* MoSe2, sheet, -1.5% biaxial strain in its plane: HSE06 hybrid DFT theoretical E_gap 2.1 eV
* tin(II) selenide in F4̄3m: DFT (PBEsol) theoretical E_gap 0.0 eV; vs expt.: SnSe (Pnma): band gap 0.9 eV (approximate)
* In₂ScAlN₄ in Pm, biaxial ε∥ = +3%, (100) plane: GW (G₀W₀@PBE) theoretical E_gap 1.6 eV
* NbRu in P4/mmm, at 3 GPa: DFT (PBEsol) theoretical E_gap 0.0 eV
* TaNbO₅ in Pm: HSE06@PBE theoretical E_gap 3.6 eV
* RbGeI3 in Pm-3m, at 2 GPa: HSE06@PBE theoretical E_gap 0.8 eV
* GeSiO₄ in C222₁: HSE06 hybrid DFT theoretical E_gap 6.0 eV
* GeSc₂Te₄ in R3̄m: DFT (PBEsol) theoretical E_gap 0.0 eV
* NaCoF₃ in Cmcm: WC theoretical E_gap 0.0 eV
* GaInN₂ in C2/m: AM05 theoretical E_gap 0.2 eV; vs expt.: In0.5Ga0.5N (alloy, wurtzite, P63mc): band gap 1.75 eV (film, 295 K, optical absorption)
* Ga₂AlSb₃ in P6₃mc: HSE06@PBE theoretical E_gap 0.9 eV
* InAl₂ in Immm: DFT-LDA theoretical E_gap 0.0 eV
* ScAlN₂ in P3m1: GW (G₀W₀@PBE) theoretical E_gap 4.3 eV
* W₂Mo₅ in C2/m, -0.5% uniaxial deformation along [001]: DFT (PBEsol) theoretical E_gap 0.0 eV
* Ga2PAs in Pmn21, +2.4% uniaxial strain along [010]: HSE06@PBE theoretical E_gap 1.8 eV; vs expt.: unstrained Ga2PAs (alloy, F-43m): band gap 2.0 eV (300 K)
* Si₂CO₆ in C2: DFT-LDA theoretical E_gap 7.3 eV
* MnCoNi₂ in Pmm2: LAK theoretical E_gap 0.0 eV
* gallium(III) arsenide: GW (G₀W₀@PBE) theoretical E_gap 0.9 eV; vs expt.: band gap 1.42 eV (zincblende, 300 K, spectroscopic ellipsometry)
* barium orthoplumbate in Pbam, lattice fixed to that of Sr₂PbO₄: PBE0@PBE theoretical E_gap 3.4 eV; vs expt.: unstrained Ba2PbO4 (tetragonal, I4/mmm): band gap 1.7 eV (powder)
* W4VN5 in I4/m, on the lattice of Nb4VN5: DFT-LDA theoretical E_gap 0.0 eV
* GaAl2BN4 in Pm, at 12 GPa: DFT (PBE) theoretical E_gap 3.5 eV
* SrZrSi₂ in Amm2, (001) in-plane biaxial strain of +1%, no out-of-plane cell relaxation: DFT (PBE) theoretical E_gap 0.0 eV
* YSc₂In₃N₆ in P3m1, biaxial ε∥ = -1%, (0001) plane: DFT (PBEsol) theoretical E_gap 1.1 eV
* Hf₂ZrS₅Te in P3m1, biaxial ε∥ = +1.6%, (0001) plane: vdW-DF theoretical E_gap 0.0 eV
* LuGaO₃ in P6₃/mmc: PBE0@PBE theoretical E_gap 5.2 eV
* bismuth scandate in P4mm, pressurized to 5 GPa: GW (G₀W₀@PBEsol) theoretical E_gap 2.1 eV
* Na₈InHg₃Pb₄ in P6̄m2, biaxial ε∥ = +1.5%, (0001) plane: DFT-LDA theoretical E_gap 0.0 eV
* In₃AlGa₂P₆ in P31m, biaxial ε∥ = +2%, (0001) plane: PBE+D4 theoretical E_gap 0.8 eV
* MgZn3O4 in P3m1, +1% biaxial strain in the (0001) plane: GW (G₀W₀@PBE) theoretical E_gap 2.4 eV; vs expt.: MgZn3O4 (alloy, P63mc): band gap 3.83 eV (film, optical absorption)
* Al₃GaN₄ in Pm3̄m: DFT-LDA theoretical E_gap 1.5 eV; vs expt.: Al0.75Ga0.25N (alloy, wurtzite, P63mc): band gap 5.25 eV (film, 300 K, deep-UV photoluminescence)
* copper indium oxide in P4mm: HSE03 theoretical E_gap 0.0 eV
* PbCdSe₂ in P6̄m2, lattice fixed to that of PbZnSe₂: r2SCAN+rVV10 theoretical E_gap 0.0 eV